Simulation summary

Q: What does DFT (LDA) give for AlNbBi2Cl2 (space group P2/m) (remark: doubtful: it includes the strain energy of another functional's geometry)?
A: The E_form is -0.4 eV per atom.

Q: What does vdW-DF-cx give for NaNbSe2 (space group P63/mmc) (+2.4% biaxial strain in the (0001) plane) (remark: without LO-TO splitting)?
A: The ω_max(Γ) is 301 cm^-1.

Q: What does PET-MAD-S 1.6 (machine-learned potential) give for Hf2ScKO6 (space group #38) (2.5 GPa)?
A: The mean atomic volume is 14 Å³ per atom.

Task: estimate the DFT (LDA) result for LuIn3 (space group Pm-3m) (-1.2% biaxial strain in the (001) plane).
Answer: density of states within about 0.2 eV of the Fermi energy 0.415 states/eV per atom

Q: What does DFT (LDA) give for zinc-blende AlP (space group F-43m) (-1% biaxial strain in the (110) plane)?
A: The mean atomic volume is 20 Å³ per atom.

Q: What does DFT (PBEsol) give for potassium bromide (KBr) (space group #221)?
A: The ρ_calc is 3.254 g/cm^3 and the a is 3.931 Å.
Experimentally, KBr (cubic, Fm-3m) has a density of 2.75 g/cm³ (specific gravity).

Q: What does DFT (PBE) give for Fe3Mo3ZrSi6 (space group #35) (15 GPa) (remark: not the ground state)?
A: The net spin moment is 0.4 μB per atom.

Task: estimate the DFT (PBE) result for Al4PNS3 (space group #187).
Answer: mean atomic volume 17 Å³ per atom

Task: estimate the DFT (LDA) result for A15 OsCr3.
Answer: density of states within about 0.2 eV of the Fermi energy 1.394 states/eV per atom

Q: What does DFT (LDA) give for ordered Co2Ge0.5Si0.5 (space group #187) (remark: doubtful: it includes the strain energy of another functional's geometry)?
A: The E_form is -0.3 eV per atom.

Task: estimate the MACE-MPA-0+D3(BJ) (machine-learned potential) result for MgCdZn2O4 (space group R3m) (+0.75% biaxial strain in the (11-20) plane).
Answer: strain energy 0.866 meV/atom and average in-plane stress (tensile positive) 1.417 GPa

Q: What does PBE0 give for hafnium silicate (HfSiO4) (space group #113) (in the unit cell of HfTiO4)?
A: The calculated band gap is 5.1 eV.
Experiment gives unstrained HfSiO4 (amorphous) a band gap of 6.0 eV.

Q: What does DFT (PBE) give for Mn2CdTe3 (space group #156) (uniaxially strained by +2% along [0001], zero transverse strain)?
A: The net spin moment is 0.0 μB per atom.

Q: What does DFT (r2SCAN) give for ordered Ga0.5Al1.5O3 (space group #148)?
A: The E_form is -2.9 eV per atom.

Q: What does optB88-vdW give for GaAlAsSb (space group P3m1) (+2% biaxial strain in the (0001) plane)?
A: The strain energy is 8.412 meV/atom and the average in-plane stress (tensile positive) is 2.387 GPa.

Task: estimate the DFT (PBEsol) result for AgAl (space group P-6m2).
Answer: density of states within about 0.2 eV of the Fermi energy 0.240 states/eV per atom and Fermi-surface average of v_F 9.953 10⁵ m/s

Task: estimate the DFT (PBE) result for Pt2Fe5Ni (space group #65).
Answer: ρ_calc 11.73 g/cm^3, average nearest-neighbor distance 2.605 Å, a 7.336 Å, b lattice parameter 7.547 Å, length of lattice vector c 3.723 Å and ⟨d_NN⟩ (Ni site, 12-fold coordination) 2.621 Å

Q: What does optB86b-vdW give for CaF2-type cobalt disilicide (+4.5% shear deformation between [001] and [110]) (remark: without LO-TO splitting)?
A: The ω_max(Γ) is 347 cm^-1.

Task: estimate the DFT (PBE) result for InSc2N3 (space group #139) (under biaxial strain of -1% in the (001) plane).
Answer: a 3.203 Å, length of lattice vector c 13.95 Å, ρ_calc 5.726 g/cm^3, average nearest-neighbor distance 2.238 Å, shortest In nearest-neighbour distance 2.265 Å and longest In bond length in the first coordination shell 2.398 Å

Q: What does PET-OMat-S (machine-learned potential) give for Ag2MnLa (space group #123)?
A: The mean atomic volume is 22 Å³ per atom.

Q: What does DFT (r2SCAN) give for NbZr3N4 (space group #65) (+2.25% shear deformation between [001] and [010])?
A: The density of states within about 0.2 eV of the Fermi energy is 0.367 states/eV per atom.

Q: What does DFT (PBE) give for ZrSi2O6 (space group #5) (uniaxial strain ε = +1.2% along [010])?
A: The calculated direct band gap is 5.521 eV.

Q: What does DFT (r2SCAN) give for ordered Mg0.25Zn0.75Se (space group #156) (under biaxial strain of +4.5% in the (0001) plane)?
A: The calculated band gap is 1.5 eV.

Q: What does PBE+D3(BJ) give for tungsten disulfide (WS2) (space group #194) (uniaxial strain ε = +3% along [11-20]) (remark: without LO-TO splitting)?
A: The ω_max(Γ) is 433 cm^-1.
Experimentally, WS2 (P63/mmc) has a highest zone-centre phonon of 438 cm⁻¹ (at 300 K, by infrared reflectance, on a pressed pellet).